First-principles data

We ran r²SCAN on orthorhombic Pd4Ag5 (space group Immm) and found that its lowest ω_opt(Γ) (< 0 if imaginary) is 64.78 cm^-1.

We ran HSE on tetragonal Hf2Ge (space group I4/mcm) (-1.6% biaxial strain in the (110) plane) and found that its electronic density of states near the Fermi level (within about 0.2 eV) is 0.328 states/eV per atom and its mean in-plane stress (negative in compression) is -4.986 GPa.

We ran MACE-MPA-0 (machine-learned potential) on monoclinic Ni2Pd (space group P2/m) and found that its B0 is 186 GPa.

When monoclinic C2H6Zn (space group P21/c) is calculated with DD-RSH-CAM, the calculated E_gap is 7.16 eV.

We ran LDA on monoclinic Cu5BiO5 (space group C2/m) (remark: doubtful: it includes the strain energy of another functional's geometry) and found that its formation energy per atom is -0.61 eV per atom.

We ran CHGNet 0.3.0 (machine-learned potential) on cubic TiMn4Al (space group F-43m) (-4.5% biaxial strain in the (111) plane) and found that its E_strain is 43.33 meV per atom and its mean in-plane stress (negative in compression) is -12.53 GPa.

When Sr2AsBr (space group R-3m) is calculated with SevenNet-l3i5 (machine-learned potential) (remark: without LO-TO splitting), the highest Γ-point phonon frequency is 149 cm^-1.

In the lab, Ba2MnTeO6 (Fm-3m) shows a = 8.226 Å (diffraction). We ran r²SCAN on cubic Ba2MnTeO6 (space group Fm-3m) and found that its ρ is 6.618 g/cm^3, its average distance from each atom to its closest neighbor is 2.158 angstrom and its a-axis length is 8.219 angstrom.

When orthorhombic ordered NiGe1.5Si0.5 (space group Aem2) (at 4.5 GPa) is calculated with r²SCAN, the electronic density of states near the Fermi level (within about 0.4 eV) is 0.328 states/eV per atom.

When hexagonal TiNb2AlC2 (space group P63/mmc) is calculated with r²SCAN, the formation energy per atom is -0.80 eV per atom.

As measured, unstrained LaCuO2 (R-3m) has a volume of 18.10 Å³/atom (diffraction). We ran r²SCAN on delafossite LaCuO2 (space group R-3m) (-1.6% biaxial strain in the (10-10) plane) and found that its average volume per atom is 17.8 A^3/atom.

When cubic CuInSn (space group F-43m) (-1% uniaxial strain along [100]) is calculated with GGA-PBEsol, the electronic density of states near the Fermi level (within about 0.2 eV) is 0.361 states/eV per atom, the avg. Fermi velocity vF is 11.67 10⁵ m/s, the E_strain is 0.364 meV per atom and the stress along the uniaxial loading direction (positive for tension) is -0.503 GPa.

When Li2PdBr6 (space group R-3) is calculated with PET-OMat-S+D3(BJ) (machine-learned potential), the formation energy per atom is -1.11 eV per atom.

When WCu7 (space group Fm-3m) (on the lattice of WRh7) is calculated with GGA-PBEsol, the longitudinal acoustic velocity (polycrystalline average) is 3.805 km s⁻¹, the S-wave velocity of the polycrystalline material is 2.017 km s⁻¹ and the elastic Debye temperature θD is 280.5 K.

We ran PET-OMat-S (machine-learned potential) on hexagonal MgAuSb (space group P63/mmc) and found that its average volume per atom is 23.7 A^3/atom.

We ran CHGNet 0.3.0 (machine-learned potential) on Ba2HfZrF12 (space group C222) (+1.5% biaxial strain in the (100) plane, other dimensions held) and found that its E_strain is 3.563 meV per atom and its mean in-plane stress (negative in compression) is 2.394 GPa.

We ran HSE on trigonal BaSrZn6In (space group P-3m1) (P-3m1 order with 100% unlike pairs) (remark: doubtful: it includes the strain energy of another functional's geometry) and found that its total energy with respect to the P3m1-ordered phase is 1.621 meV per atom.

When orthorhombic Bi2PbO5 (space group Cmc21) is calculated with GGA-PBEsol, the orientationally averaged effective hole mass (harmonic average) is 1.636 m_e and the median of the energy distribution of optical transitions is 5.349 eV.

When trigonal Nb3TeBr7 (space group P3m1) is calculated with r2SCAN+D3(BJ) (remark: doubtful), the conduction-band effective mass is 1.84 m_e.

When As2S3 (space group Pnma) is calculated with r2SCAN+rVV10, the conduction-band effective mass is 0.36 m_e.

We ran r²SCAN on rhombohedral Ba2IrNiZn6 (space group R-3m) (+1% uniaxial strain along [1-100]) and found that its a-axis length is 6.716 angstrom, its c lattice constant is 16.72 angstrom, its ρ is 7.049 g/cm^3, its average distance from each atom to its closest neighbor is 2.565 angstrom, its min. Ni–1NN distance is 2.353 angstrom and its largest Ni–ligand distance in the first coordination shell is 2.357 angstrom.

When SnCl2F (space group I4/mmm) (at 6 GPa) is calculated with GLLB-SC (remark: doubtful), the orientationally averaged effective hole mass (harmonic average) is 0.453 m_e.

We ran GGA-PBEsol on tetragonal NiIr2Ge2 (space group P4/mbm) (at 5 GPa) and found that its average volume per atom is 13.9 A^3/atom.

In the lab, V3O5 (C2/c) shows a volume of 10.17 Å³/atom (diffraction). We ran r²SCAN on high-temperature trivanadium pentoxide and found that its average volume per atom is 10.2 A^3/atom.